DFT results

At the DFT-PBEsol level, the Pb_In defect (site 2 of 2) in In2GaP3 (P3m1) (substituted fraction x = 1/8) shows an a-axis length of 4.083 Å, a c of 10.01 Å, an average distance from the impurity site to the 4 nearest atoms of 2.655 Å and a change in average atomic volume of 2.116 %.
According to DFT-PBE, In3Ga2As5 (I-4m2) has an a-axis length of 4.251 Å, a c of 30.14 Å, a crystal density of 5.237 g cm⁻³, a ⟨d_NN⟩ of 2.592 Å and a shortest interatomic contact of 2.529 Å.
According to DFT-PBE, the Te_Br defect in vacancy-ordered double perovskite rubidium hexabromostannate (dopant: Te, 4.17%) has an a-axis length of 11.02 Å, a ⟨d_NN⟩ at the dopant site of 2.800 Å and a change in average atomic volume of 0.661 %.
According to DFT-PBEsol, Bi substituting for Se (next to 4 Zn) in Cd2Zn3Se3Te2 (Cm) (1 in 9) has an a-axis length of 7.368 Å, a length of lattice vector b of 4.258 Å, a c of 17.61 Å, an average distance from the impurity site to the 4 nearest atoms of 2.665 Å and a change in average atomic volume of 1.710 %.
At the DFT-r2SCAN level, Cd5S3Se2 (I-4m2) shows an a-axis length of 4.236 Å, a c of 29.84 Å, a crystal density of 5.063 g cm⁻³, a ⟨d_NN⟩ of 2.582 Å and a shortest interatomic contact of 2.555 Å.
According to DFT-PBEsol, GaAlO3 (R32) has an a-axis length of 4.894 Å, a c of 13.23 Å, a crystal density of 5.254 g cm⁻³, a ⟨d_NN⟩ of 1.897 Å and an average distance between Ga and its 6 nearest neighbours of 1.999 Å.
At the DFT-PBEsol level, C15 ZrV2 (Fd-3m) shows an a-axis length of 7.258 Å. When it is measured, a = 7.419 Å (diffraction).
According to DFT-r2SCAN, the Si_Sb defect (5-fold site) in SrCu2Sb2 (Cmme) (substituted fraction x = 1/12) has an a-axis length of 6.392 Å, a length of lattice vector b of 6.456 Å, a c of 10.68 Å, an average distance from the impurity site to the 5 nearest atoms of 2.366 Å and a change in average atomic volume of -1.779 %.
According to DFT-PBEsol, thallium indium disulfide-II (R-3m) has an a-axis length of 3.838 Å and a c of 21.92 Å. When it is measured, a = 3.83, c = 22.23 Å (α-NaFeO2 type, normal conditions, quenched high-pressure phase).
At the DFT-r2SCAN level, the Ga_Si defect in Y2AlSi2 (Immm) (dopant: Ga, 10%) shows an a-axis length of 4.095 Å, a length of lattice vector b of 5.699 Å, a c of 8.784 Å, an average distance from the impurity site to the 3 nearest atoms of 2.558 Å and a change in average atomic volume of 0.638 %.
At the DFT-PBE level, the Al_Co defect in TiNbCo4 (F-43m) (substituted fraction x = 1/16) shows an a-axis length of 6.712 Å, an average distance from the impurity site to the 6 nearest atoms of 2.388 Å and a change in average atomic volume of 0.995 %.
According to DFT-r2SCAN, HfZrCN (R3m) has an a-axis length of 3.260 Å and a c of 16.01 Å.
According to DFT-PBEsol, GaAl2P2As (P3m1) has an a-axis length of 3.909 Å and a c of 9.573 Å.
At the DFT-PBEsol level, the Cl_C defect (next to 2 Nb and 4 Ta) in TaNbC (P2/m) (+1% biaxial strain in the (001) plane ({10-10} of the parent hexagonal lattice), 12.5% Cl doping) shows an a-axis length of 4.981 Å, a length of lattice vector b of 3.133 Å, a c of 5.426 Å, an average distance from the impurity site to the 6 nearest atoms of 2.361 Å and a change in average atomic volume of 1.744 %.
According to DFT-PBE, the Al_Sn defect in β-tin (dopant: Al, 3.12%) has an a-axis length of 5.913 Å, a c of 3.213 Å, an average distance from the impurity site to the 6 nearest atoms of 2.971 Å and a change in average atomic volume of -1.061 %.
At the DFT-r2SCAN level, Ta6NbC7 (Immm) shows an a-axis length of 3.154 Å, a length of lattice vector b of 4.469 Å and a c of 22.10 Å.
At the DFT-PBE level, α-Ga2O3 (R-3c) shows an a-axis length of 5.066 Å, a c of 13.64 Å, a crystal density of 6.160 g cm⁻³, a ⟨d_NN⟩ of 1.955 Å and a shortest interatomic contact of 1.955 Å. Experiment gives it a = 4.979, c = 13.429 Å (α (corundum type), 297 K, X-ray diffraction) and a density of 6.44 g/cm³ (alpha).
At the DFT (LDA) level, GeSiN2O (Cm) shows an a-axis length of 5.607 Å, a length of lattice vector b of 9.058 Å, a c of 4.967 Å, a crystal density of 3.811 g cm⁻³, a ⟨d_NN⟩ of 1.702 Å and an interaxial angle β in the conventional cell of 90.49 degrees.
At the r2SCAN+D3(BJ) level, AlIn3Se4 (P1) shows an a-axis length of 6.030 Å, a length of lattice vector b of 6.356 Å, a c of 6.364 Å, a crystal density of 5.385 g cm⁻³, a ⟨d_NN⟩ of 2.546 Å and a mean layer spacing of 4.655 Å.
According to PBE+D3(BJ), As substituting for Se (site 1 of 2) in gamma-InSe (R3m) (1 in 14) has an a-axis length of 4.064 Å, a c of 24.47 Å, an average distance from the impurity site to the 3 nearest atoms of 2.619 Å and a change in average atomic volume of -0.506 %.
According to DFT (LDA), C (Fd-3m) has an a-axis length of 3.528 Å, a crystal density of 3.633 g cm⁻³, a ⟨d_NN⟩ of 1.528 Å and an average distance between C and its 4 nearest neighbours of 1.528 Å. As measured, it has a = 3.567 Å (diamond, 298 K, natural specimen, X-ray diffraction) and a density of 3.51 g/cm³ (cubic).
At the DFT-PBEsol level, Pb2SeTe (Pmc21) shows an a-axis length of 4.336 Å, a length of lattice vector b of 7.529 Å, a c of 7.833 Å, a crystal density of 8.064 g cm⁻³, a ⟨d_NN⟩ of 2.996 Å and a shortest interatomic contact of 2.943 Å.
At the DFT-PBEsol level, Ag substituting for Pb in PbCdSe2 (R-3m) (1 in 7) shows an a-axis length of 4.109 Å, a c of 20.12 Å, an average distance from the impurity site to the 6 nearest atoms of 2.887 Å and a change in average atomic volume of -2.867 %.
At the DFT-PBEsol level, the O_N defect in boron nitride (F-43m) (substituted fraction x = 1/27) shows an a-axis length of 3.612 Å, an average distance from the impurity site to the 4 nearest atoms of 1.653 Å and a change in average atomic volume of 0.341 %.
According to DFT-PBEsol, Fe substituting for Ru in Ru2ZnSi (P4/mmm) (12.5% Fe) has an a-axis length of 2.907 Å, a c of 5.984 Å and a change in average atomic volume of -0.604 %.
According to DFT-PBEsol, the Ta_Os defect in rutile osmium dioxide (substituted fraction x = 1/8) has an a-axis length of 4.533 Å, a c of 3.151 Å, an average distance from the impurity site to the 6 nearest atoms of 2.024 Å and a change in average atomic volume of 1.403 %.
According to DFT-r2SCAN, MgZn2O3 (P3m1) has an a-axis length of 3.227 Å and a c of 7.875 Å.
At the DFT-PBEsol level, the Cu_Pd defect in ZrTiPd2Sn2 (P-4m2) (dopant: Cu, 12.5%) shows an a-axis length of 4.389 Å, a c of 6.211 Å, an average distance from the impurity site to the 8 nearest atoms of 2.662 Å and a change in average atomic volume of -0.777 %.
According to DFT-PBEsol, Ga13C2 (R-3m) has an a-axis length of 7.603 Å and a c of 17.86 Å.
According to DFT-PBEsol, SnGeSi10 (Cm) has an a-axis length of 17.11 Å, a length of lattice vector b of 3.920 Å and a c of 7.845 Å.
At the DFT-PBEsol level, the As_Se defect in a sheet of molybdenum diselenide (substituted fraction x = 1/24) shows an a-axis length of 3.265 Å, a z_max − z_min of the atomic positions of 3.426 Å, an average distance from the impurity site to the 3 nearest atoms of 2.556 Å and a change in the in-plane area per atom of -0.212 %.
At the DFT (LDA) level, Pb substituting for Ga (3-fold site) in Ga2Al2N3As (Cm) (12.5% Pb) shows an a-axis length of 12.46 Å, a length of lattice vector b of 3.291 Å, a c of 5.798 Å, an average distance from the impurity site to the 3 nearest atoms of 2.349 Å and a change in average atomic volume of 2.589 %.